TaPtSi₂ (#31) by PBEsol => formation enthalpy -0.5 eV/atom
ordered Cd₀.₅Zn₀.₅Te (#156) by PET-OMAD-S (machine-learned potential) => G_VRH 17.28 GPa, E_VRH 45.71 GPa, c11 64.64 GPa, c12 33.47 GPa, c13 26.61 GPa, c33 85.20 GPa
ilmenite-type ZnSnO3 (R-3) by HSE06@PBE => calculated band-gap energy 3.2 eV [observed: band gap = 3.7 eV (powder, optical absorption)]
HfTiGe₂Si₂ (#5), [001] axis strained uniaxially by -0.8% by r2SCAN => cell volume per atom 16 Å³/atom
ordered W₀.₅Mo₀.₅S₂ (#160), ε_biax = -1.2% in the (0001) plane by MACE-MPA-0+D3(BJ) (machine-learned potential) => cell volume per atom 17 Å³/atom
PtNi₃Al₄ (#123), (100)-plane biaxial strain: +2%, cell clamped out of plane by PBE => DOS near E_F (about ±0.2 eV) 0.414 states/eV per atom, ΔE vs. the undeformed cell 10.31 meV/atom, mean in-plane stress (negative in compression) 6.215 GPa
NbMo₂ReS₈ (#156), (0001)-plane biaxial strain: +3%, cell clamped out of plane by LDA => net spin moment 0.0 μ_B/atom
Sn₂Pb₄Se₃Te₃ (#8) by PBE => cell volume per atom 33 Å³/atom
cubic GaN by r2SCAN+D4 => static dielectric constant ε_0 10 [observed: static permittivity = 9.3 (zincblende)]
rhombohedral CsGeCl₃ (#160), ε_biax = +0.75% in the (0001) plane by PBE (remark: without LO-TO splitting) => highest optical phonon frequency at Γ 228 1/cm [observed: unstrained CsGeCl3 (R3m): highest zone-centre phonon = 237 cm⁻¹ (powder, unpolarised Raman)]
Cd2PbO4 (Pbam) by r2SCAN => calculated density 8.694 g/cm³, ⟨d_NN⟩ 2.210 angstrom, unit-cell parameter a 5.710 angstrom, lattice parameter b 9.983 angstrom, unit-cell edge length c 3.324 angstrom, mean distance between the cadmium site and the 7 closest atoms 2.459 angstrom [observed: a = 5.671, b = 9.902 Å (on the paper's own axes)]
SrFePt (#74), uniaxial [100] strain of +2.4%, laterally clamped by PBEsol => net spin moment 0.9 μ_B/atom
ordered Sr₀.₅Ca₀.₅O (#187), [1-100] axis strained uniaxially by +1% by WC (remark: doubtful) => CBM effective mass 0.76 mₑ
GdAg3B (Pm-3m) by MACE-MPA-0 (machine-learned potential) => formation enthalpy 0.1 eV/atom
MgCd₂SSe₂ (#44) by WC => CBM effective mass 0.12 mₑ
GaAlS₃ (#9), ε_biax = +0.75% in the (001) plane by PBEsol => cell volume per atom 22 Å³/atom
Bi2Se3 (Pnma) by LDA => CBM effective mass 0.27 mₑ [observed: Bi2Se3 (R-3m): electron mass = 0.16 m_e (density-of-states, from transport, extrapolated to band edge)]
Hf₂ZrNbO₈ (#25) by PBEsol => formation enthalpy -3.3 eV/atom
SrScIr4 (F-43m) by SevenNet-l3i5 (machine-learned potential) => G_VRH 45.36 GPa, E_VRH 126.0 GPa, c11 225.2 GPa, c12 170.7 GPa, c44 63.85 GPa
BaSrTi₂O₆ (#99), ε_biax = -1.5% in the (001) plane by PBEsol => lowest zone-center optical phonon frequency (negative if imaginary) 103.8 1/cm, average electronic part of the relative permittivity 6.083, orientationally averaged refractive index in the long-wavelength limit 2.466, n_e − n_o -0.146 [observed: Ba0.5Sr0.5TiO3 (alloy, Pm-3m): electronic permittivity = 5.37 (298 K, square of refractive index, film deposited at 0% OMR, refractive index squared), refractive index = 2.37 (film, at 600 nm, 298 K)]
In4SeS3 (P-6m2) by optB88-vdW (remark: doubtful: it includes the strain energy of another functional's geometry) => E − E(P3m1 ordering) 0.075 meV/atom
HfS₂ (#205) by r2SCAN+rVV10 => relative energy (octahedral 1T polymorph taken as zero) 265.5 meV/atom
InGa3AlP5 (R3m), +2.25% biaxial strain in the (0001) plane, other dimensions held by HSE03 => calculated band-gap energy 1.7 eV
Mg₂Co (#180) by SevenNet-l3i5 (machine-learned potential) (remark: without LO-TO splitting) => highest optical phonon frequency at Γ 266 1/cm